Within r2SCAN, rhombohedral zinc fluorozirconate (ZnZrF<sub>6</sub>) (space group R-3, rhombohedral) (remark: without LO-TO splitting) is found to have a maximum zone-center phonon frequency (no LO-TO splitting) of 664 cm-1.

tetragonal AgBa<sub>4</sub>C<sub>2</sub>NaO<sub>10</sub> (space group I-42m, tetragonal) (pressurized to 12 GPa) was studied in PBEsol (remark: without LO-TO splitting), where its maximum zone-center phonon frequency (no LO-TO splitting) equals 1497 cm-1.

NiAs-type PtSn (+1.6% biaxial strain in (11-20), no Poisson relaxation) was studied in PET-OMAD-S (machine-learned potential) (remark: without LO-TO splitting), where its maximum zone-center phonon frequency (no LO-TO splitting) equals 167 cm-1.

monoclinic indium orthoniobate (InNbO<sub>4</sub>) (space group P2/c, monoclinic) (pressurized to 4 GPa) was studied in CHGNet 0.3.0 (machine-learned potential) (remark: without LO-TO splitting), where its maximum zone-center phonon frequency (no LO-TO splitting) equals 730 cm-1. As measured, InNbO4 (P2/c) at ambient pressure has a highest zone-centre phonon of 817 cm⁻¹ (powder, Raman spectroscopy).

orthorhombic HfNbTa (space group Imma, orthorhombic) was studied in PET-MAD-S 1.6 (machine-learned potential) (remark: without LO-TO splitting), where its maximum zone-center phonon frequency (no LO-TO splitting) equals 205 cm-1.

Within PBEsol, moganite (silicon(IV) oxide) (biaxially strained by +3% in the (100) plane) (remark: without LO-TO splitting) is found to have a maximum zone-center phonon frequency (no LO-TO splitting) of 1177 cm-1. Experimentally, unstrained SiO2 (P42/mnm) has a highest zone-centre phonon of 966.2 cm⁻¹ (Raman).

Within PET-OMat-S (machine-learned potential), YScCu2 (space group Fm-3m) (remark: without LO-TO splitting) is found to have a maximum zone-center phonon frequency (no LO-TO splitting) of 193 cm-1.

monoclinic HgS<sub>4</sub>Zn<sub>3</sub> (space group Cm, monoclinic) (pressurized to 1 GPa) was studied in PBEsol (remark: without LO-TO splitting), where its maximum zone-center phonon frequency (no LO-TO splitting) equals 337 cm-1.

Within MACE-MPA-0 (machine-learned potential), tetragonal FeNb<sub>2</sub> (space group I4/mcm, tetragonal) (remark: without LO-TO splitting) is found to have a maximum zone-center phonon frequency (no LO-TO splitting) of 256 cm-1.

Ga7N2P4As (space group R3m) was studied in PBEsol (remark: without LO-TO splitting), where its maximum zone-center phonon frequency (no LO-TO splitting) equals 586 cm-1.

monoclinic NbPt<sub>2</sub>S<sub>6</sub>Se<sub>2</sub>Ta (space group Cm, monoclinic) (-4.5% biaxial strain in (001), no Poisson relaxation) was studied in rVV10 (remark: without LO-TO splitting), where its maximum zone-center phonon frequency (no LO-TO splitting) equals 395 cm-1.

Within PBEsol, orthorhombic AlAs<sub>4</sub>Ga<sub>2</sub>In (space group Pmm2, orthorhombic) (remark: without LO-TO splitting) is found to have a maximum zone-center phonon frequency (no LO-TO splitting) of 364 cm-1.